In experiments on Pt3Ag (Pm-3m), a = 3.89 Å (L1_2).
Task: estimate the DFT-PBEsol result for L12 Pt3Ag (Pm-3m).
Answer: unit-cell parameter a 3.937 Å, ρ$_{calc}$ 18.85 g/cm^3 and average nearest-neighbour interatomic distance 2.784 Å

Q: What does DFT-PBE give for cadmium manganese oxide (CdMnO$_2$) (#166)?
A: The unit-cell parameter a is 3.264 Å, the c-axis lattice parameter is 16.06 Å, the ρ$_{calc}$ is 6.700 g/cm^3, the average nearest-neighbour interatomic distance is 2.274 Å, the minimum distance from O to its nearest neighbors is 2.234 Å and the longest O bond length in the first coordination shell is 2.395 Å.

Task: estimate the DFT-r2SCAN result for ordered HfW$_{0.5}$Mo$_{1.5}$N$_3$ (#156) (ε$_{biax}$ = -0.75% in the (0001) plane).
Answer: unit-cell parameter a 2.891 Å, c-axis lattice parameter 17.35 Å, ρ$_{calc}$ 12.07 g/cm^3, average nearest-neighbour interatomic distance 2.194 Å, minimum distance from W to its nearest neighbors 2.186 Å and longest W bond length in the first coordination shell 2.190 Å

Task: estimate the DFT-r2SCAN result for a 2D sheet of As$_2$Te$_3$.
Answer: unit-cell parameter a 4.019 Å, cell parameter along the b axis 10.29 Å, average nearest-neighbour interatomic distance 2.696 Å, vertical height h between the lowest and highest atoms 6.123 Å, minimum distance from As to its nearest neighbors 2.620 Å and longest As bond length in the first coordination shell 2.987 Å

Q: What does DFT-PBE give for Ti4ZnPbC2 (P-6m2)?
A: The unit-cell parameter a is 3.149 Å, the c-axis lattice parameter is 13.85 Å, the ρ$_{calc}$ is 6.817 g/cm^3, the average nearest-neighbour interatomic distance is 2.341 Å, the minimum distance from Ti to its nearest neighbors is 2.130 Å and the longest Ti bond length in the first coordination shell is 2.136 Å.

When TiO2 (Pbcn) is measured, a = 4.531, b = 5.501, c = 4.906 Å (powder, on the paper's own axes). When unstrained TiO2 (α-PbO2 type, Pbcn) is measured, the density is 4350 kg/m³ (theoretical density from unit cell).
Q: What does DFT-PBE give for TiO2-II (Pbcn) (-3% biaxial strain in the (010) plane)?
A: The unit-cell parameter a is 4.445 Å, the cell parameter along the b axis is 5.760 Å, the c-axis lattice parameter is 4.783 Å, the ρ$_{calc}$ is 4.332 g/cm^3, the average nearest-neighbour interatomic distance is 1.861 Å and the minimum distance from O to its nearest neighbors is 1.861 Å.

Task: estimate the DFT-r2SCAN result for Nb5CN4 (R-3m).
Answer: unit-cell parameter a 3.137 Å, c-axis lattice parameter 38.27 Å, ρ$_{calc}$ 8.136 g/cm^3, average nearest-neighbour interatomic distance 2.196 Å, minimum distance from N to its nearest neighbors 2.194 Å and longest N bond length in the first coordination shell 2.283 Å

In the lab, ZrGa3 (I4/mmm) shows a = 3.971, c = 8.729 Å (diffraction).
Q: What does DFT-PBEsol give for ZrGa$_3$ intermetallic (#139)?
A: The unit-cell parameter a is 3.864 Å, the c-axis lattice parameter is 9.031 Å, the ρ$_{calc}$ is 7.398 g/cm^3 and the average nearest-neighbour interatomic distance is 2.732 Å.

Experimentally, LuAlO3 (perovskite, Pnma) has a density of 8.34 g/cm³ (single crystal).
Q: What does DFT-PBE give for lutetium aluminum oxide (LuAlO$_3$) (#161)?
A: The unit-cell parameter a is 5.235 Å, the c-axis lattice parameter is 13.04 Å, the ρ$_{calc}$ is 8.049 g/cm^3 and the average nearest-neighbour interatomic distance is 1.949 Å.

Q: What does DFT-r2SCAN give for SnGe4Si7 (Cm)?
A: The unit-cell parameter a is 20.59 Å, the cell parameter along the b axis is 3.960 Å, the c-axis lattice parameter is 6.871 Å, the ρ$_{calc}$ is 3.809 g/cm^3, the average nearest-neighbour interatomic distance is 2.390 Å and the cell angle beta (conventional cell) is 109.5 degrees.

Q: What does DFT-PBEsol give for InBAsSb (#160) (at a pressure of 1 GPa)?
A: The unit-cell parameter a is 3.302 Å, the c-axis lattice parameter is 25.97 Å, the ρ$_{calc}$ is 6.548 g/cm^3, the average nearest-neighbour interatomic distance is 2.283 Å, the minimum distance from As to its nearest neighbors is 2.017 Å and the longest As bond length in the first coordination shell is 2.017 Å.

Q: What does DFT-PBE give for PdCuSn8 (C222) (+2.4% uniaxial strain along [100])?
A: The unit-cell parameter a is 6.652 Å, the cell parameter along the b axis is 11.74 Å, the c-axis lattice parameter is 6.391 Å, the ρ$_{calc}$ is 7.448 g/cm^3, the average nearest-neighbour interatomic distance is 2.813 Å and the minimum distance from Cu to its nearest neighbors is 2.796 Å.